With DFT-HSE06, we obtain for an Al$_{2}$Ga$_{2}$Mg(100) slab (I4/mmm, No. 139) (8.2 Å thick film) a calculated band gap of 0.00 eV.
With DFT-r2SCAN, we obtain for the (110) surface of Cu2CdSiS2Te2 (Fmm2) (14.4 Å film) a calculated band gap of 1.00 eV.
Calculations on AuBiMgTe$_{3}$ (P2$_{1}$/m, No. 11) with HSE12s yield a calculated band gap of 0.00 eV.
With r²SCAN-L, we obtain for Nb$_{3}$Pt$_{2}$Zr$_{3}$ (R32, No. 155) a calculated band gap of 0.00 eV.
With HISS, we obtain for a BaS$_{3}$(100) slab (Aea2, No. 41) (13.7 Å thick film) a calculated band gap of 2.70 eV. In the lab, BaS3 (P-421m) shows a band gap of 2.51 eV (nanostructure, diffuse reflectance).
With DFT-HSE06, we obtain for a Cd$_{2}$MgSSe$_{2}$(100) slab (Immm, No. 71) (7.8 Å thick film) a calculated band gap of 1.33 eV.
With DFT (LDA), we obtain for a Cu$_{3}$Ga$_{2}$Sc(10$\bar{1}$0) slab (P6$_{3}$/mmc, No. 194) (7.2 Å thick film) a calculated band gap of 0.00 eV.
With DFT-HSE06, we obtain for CuGa2PSeS (C2221) a calculated band gap of 1.46 eV.
Calculations on CMo$_{2}$ (R$\bar{3}$m, No. 166) with DFT-HSE06 yield a calculated band gap of 0.00 eV. In the lab, CMo2 (phase not stated) shows a band gap of 0 eV (a metal, no gap).
Calculations on a FeNi$_{5}$(010) slab (Cmmm, No. 65) (20.8 Å thick film) with HSEsol yield a calculated band gap of 0.00 eV.
With rMS-RPBEl, we obtain for Ga$_{2}$S$_{2}$Te (C2/m, No. 12) a calculated band gap of 0.00 eV.
With HSE12+SOC, we obtain for GaN$_{4}$Sc$_{3}$ (C2/m, No. 12) a calculated band gap of 2.01 eV.